Simulation summary

| Crystal | Symmetry | System | Functional | Remark | Result | observed |
|---|---|---|---|---|---|---|
| rhombohedral ordered ZnS0.6Se0.4 | No. 160 | - | PBEsol+D3 | - | calculated energy band gap 1.72 eV | - |
| trigonal AsNbO6Sr | No. 149 | - | PBE | - | K0 98 GPa | - |
| rhombohedral Cu2Mn3NiO8 | No. 166 | - | PBE+U | - | calculated Eg sampled on the k-grid (possibly larger than the full-zone gap, set to 0 when less than 0.1 eV) 0.00 eV | - |
| rhombohedral ordered SnSi1.5Ge1.5C | No. 160 | -2.4% biaxial strain in the (0001) plane | SevenNet-l3i5 (machine-learned potential) | doubtful: it relaxed to a cell whose proportions differ from the given one's by over 8% | E_strained − E_unstrained 3.204 meV/atom; mean biaxial stress (tension positive) -1.182 GPa | - |
| monoclinic GeO6Si2 | No. 5 | - | SevenNet-l3i5 (machine-learned potential) | - | V/N 13.6 Å³/atom | - |
| fluorite O2Zr | - | at 1.5 GPa | rigid-ion Morse (force field) | without LO-TO splitting | ω_max(Γ) 719 cm^-1 | O2Zr (monoclinic, P21/c) at ambient pressure: highest zone-centre phonon 753 cm⁻¹ (powder, Raman spectroscopy) |
| tetragonal AlLaO6PbTi | No. 129 | - | MACE-MPA-0 (machine-learned potential) | - | shear sound speed (polycrystalline) 3.737 km/s; elastic-constant Debye temperature TD 542.4 K | - |
| CSi2O6 | C2 | - | PBE | without LO-TO splitting | ω_max(Γ) 1146 cm^-1 | - |
| tetragonal BiMg2Rb2Sb | No. 99 | -2% uniaxial strain along [001] | HSE06@PBE | - | calculated energy band gap 1.30 eV | - |
| orthorhombic ordered Sn0.5Ge0.5 | No. 51 | - | PW91 | - | average DOS within approximately ±0.4 eV of the Fermi level 0.143 states/eV per atom | - |
| Si4CGe3 | Amm2 | +1% uniaxial strain along [010] | LDA | - | calculated energy band gap 0.00 eV | - |
| monoclinic ordered In0.5Ga0.5AlSe3 | No. 8 | +1.2% biaxial strain in the (001) plane | PET-MAD-S 1.6+D3(BJ) (machine-learned potential) | - | E_strained − E_unstrained 2.006 meV/atom; mean biaxial stress (tension positive) 0.969 GPa | - |
| Ca2PbSnF8 | P4mm | - | HSE06@PBE | - | calculated Eg^dir 4.192 eV | - |
| orthorhombic Ni2Si4Sr | No. 70 | - | PBE | - | maximum site-projected spin moment 0.000 μ_B | - |
| InAl3 | P63/mmc | - | SCAN | doubtful | average DOS within approximately ±0.2 eV of the Fermi level 0.364 states/eV per atom | - |
| proustite (Ag3AsS3) | - | -1.5% uniaxial strain along [0001] | SevenNet-l3i5 (machine-learned potential) | doubtful: it relaxed to a cell whose proportions differ from the given one's by over 8% | E_strained − E_unstrained 0.084 meV/atom; longitudinal stress in uniaxial tension (+) or compression (−) -0.073 GPa | - |
| L12 Ni3Pt | - | - | rVV10 | - | C44 115.0 GPa; maximum site-projected spin moment 0.721 μ_B; Poisson's ratio νH in the Hill approximation 0.309; longitudinal sound velocity vl (polycrystalline) 4.995 km/s; shear sound speed (polycrystalline) 2.627 km/s; elastic-constant Debye temperature TD 376.6 K | - |
| 4H-SiC | P63mc | +1.5% biaxial strain in the (0001) plane, other dimensions held | PBE | without LO-TO splitting | ω_max(Γ) 876 cm^-1 | unstrained SiC (3C (zinc blende), F-43m): highest zone-centre phonon 797.5 cm⁻¹ (292 K, FTIR reflectance) |
| orthorhombic Fe2GaN3 | No. 44 | +1.2% biaxial strain in the (100) plane | PBEsol | - | calculated energy band gap 0.00 eV | - |
| FeSe4Ta | - | two-dimensional structure | PBEsol | - | average DOS within approximately ±0.2 eV of the Fermi level 0.296 states/eV per atom | - |
| MgCdZn2S4 | P3m1 | -1.5% biaxial strain in the (0001) plane | CHGNet 0.3.0 (machine-learned potential) | - | V/N 22.1 Å³/atom | - |
| ZrGeO4 | Cmmm | +3% uniaxial strain along [100] | PBEsol | - | cell length a 6.733 Å; b-axis lattice constant 6.691 Å; lattice constant c 3.020 Å; ρ_calc 5.561 g/cm^3; average nearest-neighbour interatomic distance 1.967 Å; d_min(O–first shell) 1.943 Å | - |
| Al2CO | R3m | - | PBE+D3(BJ) | - | V/N 11.4 Å³/atom | - |
| tetragonal AsNaZn | No. 129 | +2.25% biaxial strain in the (001) plane | PBEsol | - | cell length a 4.217 Å; lattice constant c 6.938 Å; ρ_calc 4.396 g/cm^3; average nearest-neighbour interatomic distance 2.729 Å; d_min(As–first shell) 2.587 Å; distance from As to its farthest first-shell neighbor 2.587 Å | unstrained AsNaZn (C38, P4/nmm): a = 4.176, c = 7.088 Å |
| cubic H2Sc | No. 225 | on the lattice of LuH2 | PBEsol | - | min. optical phonon freq. at Γ (imag. as negative) 828.6 cm^-1 | - |
| YScGaN3 | Imm2 | at 15 GPa | PBEsol | - | distance from Sc to its farthest first-shell neighbor 2.278 Å; volumetric change -6.630 % | - |
| Ta3Si3CGe5 | P3m1 | - | LDA | - | calculated energy band gap 0.00 eV | - |
| triclinic CuH4O4V | No. 2 | - | rVV10 | - | ρ_calc 3.146 g/cm^3; average nearest-neighbour interatomic distance 1.178 Å; cell length a 2.996 Å; average of the 6 shortest interatomic distances from the V site 2.039 Å | - |
| orthorhombic ordered AgCl0.5I0.5 | No. 38 | - | rVV10 | - | calculated energy band gap 0.00 eV | - |
| Sb2S3 | Pnma | - | PBE+D3(BJ) | - | formation energy per atom -0.38 eV atom⁻¹ | formation enthalpy -36 kcal/mol (298 K) |
| SiSn | P3m1 | - | PBEsol | - | V/N 26.9 Å³/atom | - |
| BiFe2AlO6 | R3 | +1.2% shear strain between [1-100] and [0001] | PBE | - | maximum site-projected spin moment 3.710 μ_B; E_strained − E_unstrained 0.260 meV/atom; shear stress σs 0.629 GPa | - |